Computed values

Q: What does SCAN give for MoSnZr₂S₈ (space group P2/m)?
A: The electronic DOS in a window of about ±0.4 eV centered on the Fermi energy is 0.247 states/eV per atom.

Q: What does HSE06@PBE give for a sheet of BiSbTe₃ (+1.5% in-plane biaxial strain)?
A: The calculated band gap E_g is 1.06 eV.

When WMoS2Se2 (alloy, P63/mmc) is measured, the optical gap is 1.74 eV (nanostructure, UV-Vis absorbance).
Task: estimate the PBE0@PBE result for WMoS2Se2 (space group Cm) (+1.2% shear strain between [010] and [001]).
Answer: calculated minimum direct energy gap 2.534 eV

When Si3N4 (Fd-3m) is measured, the formation enthalpy is -776 kJ/mol (powder, oxide melt drop solution calorimetry).
Task: estimate the PBE+D3(BJ) result for γ-Si3N4 (space group Fd-3m).
Answer: formation enthalpy -1.13 eV per atom

Task: estimate the PBE result for TiZrHfSiO₈ (space group I4̄m2).
Answer: V/N 11.8 Å³ per atom

Task: estimate the GFN1-xTB (tight binding) result for SnC7 (space group P-43m).
Answer: single-crystal elastic constant C44 232.8 GPa, VRH Poisson's ratio 0.280, empirically predicted hardness H_V 27.84 GPa, longitudinal sound velocity v_l (polycrystalline) 10.36 km/s, polycrystalline shear wave velocity 5.733 km/s and Debye temperature from elastic constants 971.3 K

As measured, Sn3N4 (γ, spinel, Fd-3m) has a band gap of 1.6 eV (direct, approximate).
Q: What does RPBE give for Sn₃N₄ (tritin tetranitride) (space group P31c)?
A: The calculated band gap E_g is 0.38 eV.

Task: estimate the PBE result for LiMnPO₄ (lithium manganese(II) phosphate) (space group Pnma) (+2.4% (001) biaxial strain).
Answer: net spin moment 0.71 μB/atom

Task: estimate the PBEsol result for Ga₃In₃N₄Sb₂ (space group Cm) (-1.5% (100) biaxial strain).
Answer: a-axis length 12.88 Å, cell length b 3.418 Å, c-axis lattice parameter 10.09 Å, crystallographic density D_x 6.768 g cm⁻³, average nearest-neighbor distance 2.126 Å and shortest In–neighbor distance in the first coordination shell 2.139 Å

Task: estimate the PBE result for TiZrBa₂O₆ (space group P4/mmm) (+2.4% [110] uniaxial strain).
Answer: direction-averaged hole mass m_h (harmonic mean) 1.312 m_0, total energy per atom referenced to zero strain 5.814 meV per atom and axial stress under uniaxial loading (tensile positive) 5.561 GPa

Experiment gives Rh (Fm-3m) a bulk modulus of 280.1 GPa (fcc).
Q: What does CHGNet 0.3.0 (machine-learned potential) give for Rh (elemental rhodium)?
A: The bulk modulus B_0 is 226 GPa.

Task: estimate the LDA result for SnCa₃Cl₈ (space group P3m1).
Answer: formation enthalpy -2.33 eV per atom

Task: estimate the PBEsol result for Zr₂HfSiO₈ (space group P2/m).
Answer: V/N 11.4 Å³ per atom

Task: estimate the SevenNet-l3i5 (machine-learned potential) result for Mn₂SSe (space group C222) (sheared by +1.12% between the [001] and [100] axes) (remark: doubtful).
Answer: total energy per atom referenced to zero strain 0.127 meV per atom and τ_shear 0.149 GPa

Task: estimate the WC result for VRuLa₂O₆ (space group P4/mmm) (at 2.5 GPa) (remark: doubtful).
Answer: electronic DOS in a window of about ±0.2 eV centered on the Fermi energy 0.493 states/eV per atom and maximum spin magnetic moment on a single atom 1.230 μB

Task: estimate the PBE+U result for Ni-diopside (NiCaSi₂O₆) (-2% [001] uniaxial strain).
Answer: maximum spin magnetic moment on a single atom 1.759 μB